InSc2N3 (indium scandium nitride) (P3m1, trigonal), (11-20)-oriented surface, 3.4 Å slab by hybrid DFT (HSE06) -> calculated min. direct gap 2.383 eV
In6TeSe2S3 (Cm), sheet, 2 layers by DFT (LDA) -> calculated min. direct gap 0.957 eV
Ga2AlAs3 (gallium aluminum arsenide) (P3m1, trigonal), (11-20)-oriented surface, 8.1 Å slab by HSE06@PBE -> calculated min. direct gap 1.940 eV
TlGaTe2 (thallium gallium telluride) (I4/mcm, tetragonal), (100)-oriented surface, 12.5 Å slab by DFT (r2SCAN) -> calculated min. direct gap 1.043 eV
AuPS4(100) (I-4, tetragonal), 9.8 Å slab by DFT (r2SCAN) -> calculated min. direct gap 1.073 eV
α-GeTe(11-20), 16.9 Å slab by DFT (LDA) -> calculated min. direct gap 0.714 eV
YInB2N4 (Cm, monoclinic) by HSE06@PBE -> calculated min. direct gap 1.879 eV
ordered Mg0.75Zn0.25O(11-20) (R-3m, rhombohedral), 7.5 Å slab by DFT-PBEsol -> calculated min. direct gap 1.371 eV
PbSe (lead selenide) (Cmcm, orthorhombic) by WC -> calculated min. direct gap 0.691 eV [experiment: PbSe (rocksalt, Fm-3m): smallest direct gap 0.29 eV (300 K)]
Co2GeS2Se (P21, monoclinic) by DFT-PBEsol (remark: doubtful: the gap is so narrow that the bands may be crossed or inverted) -> calculated min. direct gap 0.501 eV
MgCd2S2Se(11-20) (P3m1, trigonal), 6.3 Å slab by HSE06@PBE -> calculated min. direct gap 2.905 eV
ordered GeS0.5Se0.5 (Cm, monoclinic) by DFT (LDA) -> calculated min. direct gap 0.271 eV [experiment: GeS0.5Se0.5 (alloy, Pnma): smallest direct gap 1.38 eV (polarised absorption and photoreflectance)]